First-principles data

Crystal	Symmetry	System	experimental value	Method	Remark	Result
Cr2SiO4	Fddd	(001) surface	-	r2SCAN meta-GGA	-	specific surface energy 1.04 J/m^2
Ni3TiO5	P1	-	-	r2SCAN+U	-	formation energy -1.89 eV atom⁻¹
NaGaH4	No. 63	-	-	r2SCAN meta-GGA	-	calculated band-gap energy 5.34 eV
Zr2Mn3Bi	No. 194	double counting: fixed, bands: pbesol, kelvin: 600	-	PBEsol+DMFT at 600 K with a fixed double counting, paramagnetic	-	paramagnetic DMFT band gap 0.0 eV; maximum persistent local magnetic moment along one axis in the paramagnetic state (DMFT) 2.76 μ_B; largest instantaneous local magnetic moment along one axis from DMFT 3.19 μ_B
Sn2GeO4	No. 14	-	-	r2SCAN+rVV10	-	density ρ 5.28 g/cm^3; energy relative to competing phases 148 meV per atom; atomisation energy per atom 4.73 eV atom⁻¹
Tl2MoSe4	Pnma	-	-	r2SCAN+rVV10	-	net magnetization 0.00 μ_B/atom
Be2AlO2N	P3m1	-	-	r2SCAN meta-GGA	-	calculated band-gap energy 5.99 eV
YAl3O6	No. 26	-	-	r2SCAN meta-GGA	-	calculated band-gap energy 5.28 eV
Li6BeV3O3H6F23	No. 146	-	-	HSE06 hybrid DFT	-	net magnetization 0.00 μ_B/atom
PdTe2	No. 186	-	PdTe2 (trigonal layered CdI2-type, P-3m1): bulk modulus = 59 GPa (powder, 300 K, high-pressure XRD)	r2SCAN meta-GGA	-	compression modulus 40 GPa
LiFe3Mo2O8	C2/m	-	-	r2SCAN+U	-	shear modulus G 59 GPa; elastic modulus (E) 160 GPa
MnPd4B	No. 65	-	-	r2SCAN meta-GGA	-	maximum on-site magnetic moment 4.35 μ_B; μ_0M_s 0.00 T; unsigned degree of spin polarisation at EF 0.00 %; lowest energy among non-FM spin configurations, referenced to FM -14 meV per magnetic atom
YCu3Sb3	No. 129	-	-	r2SCAN+rVV10	-	atomic volume 19.9 Å3/atom
LaMo4Sb12	Im-3	-	-	r2SCAN meta-GGA	-	compression modulus 77 GPa
HfSb(100) slab	No. 198	-	-	r2SCAN meta-GGA	-	specific surface energy 1.10 J/m^2
NdTiTe3	No. 12	-	-	r2SCAN+rVV10	4f moments left out; the magnetic order is undecided	maximum on-site magnetic moment 0.85 μ_B; μ_0M_s 0.00 T; unsigned degree of spin polarisation at EF 0.00 %; lowest energy among non-FM spin configurations, referenced to FM 0.0 meV per magnetic atom
NaBi2InSe4	No. 166	-	-	r2SCAN+rVV10	-	formation energy -0.64 eV atom⁻¹
CrTe3	P-31m	-	-	r2SCAN+rVV10	-	net magnetization 0.00 μ_B/atom
Ga2O2(SeO3)	No. 57	-	-	r2SCAN+rVV10	-	density ρ 4.53 g/cm^3; energy relative to competing phases 66 meV per atom; atomisation energy per atom 4.44 eV atom⁻¹
C4P2F12	P-1	-	-	r2SCAN+rVV10	-	density ρ 2.42 g/cm^3; energy relative to competing phases 632 meV per atom; atomisation energy per atom 4.23 eV atom⁻¹
ZrMn2Ir3	P-3m1	(10-12) surface	-	r2SCAN meta-GGA	-	specific surface energy 2.20 J/m^2
CoRu3	No. 164	-	-	r2SCAN meta-GGA	the magnetic order is undecided	maximum on-site magnetic moment 2.00 μ_B; μ_0M_s 0.41 T; unsigned degree of spin polarisation at EF 23 %; lowest energy among non-FM spin configurations, referenced to FM 0.0 meV per magnetic atom
SrNb	No. 164	-	-	r2SCAN meta-GGA	-	density ρ 3.81 g/cm^3; energy relative to competing phases 34 meV per atom; atomisation energy per atom 4.08 eV atom⁻¹; electronic DOS g(EF) 0.87 per eV per atom
CsRuO4(O2)Cl	No. 4	-	-	r2SCAN meta-GGA	-	density ρ 3.40 g/cm^3; energy relative to competing phases 28 meV per atom; atomisation energy per atom 3.70 eV atom⁻¹